Simulation summary

YScAl2O6 (No. 148); DFT (r2SCAN); low-frequency dielectric constant: 15.2
Ti2PtNiAl2 (No. 187); DFT (r2SCAN); (ρλ)_c: 4.621 10⁻¹⁶ Ω m²
A15 Nb3Au, +3% biaxial strain parallel to (111); DFT-PBEsol; cell volume per atom: 17.7 Å³/atom [experiment: unstrained Nb3Au (Pm-3n): volume 17.73 Å³/atom (diffraction)]
Sr2ScTaO6 (No. 148); r2SCAN+D3(BJ)-ATM; calculated Eg^dir: 4.162 eV
AgAuCuNbTe4 (No. 16); DFT-PBEsol; formation energy: -0.23 eV per atom
GaAl4As3P2 (No. 160); DFT (LDA); calculated Eg: 1.36 eV
Ca3IrC4 (No. 12); hybrid DFT (HSE06); Debye temperature derived from elastic moduli: 347.5 K
Sb3AlN3P (No. 156); DFT (r2SCAN); cell volume per atom: 18.9 Å³/atom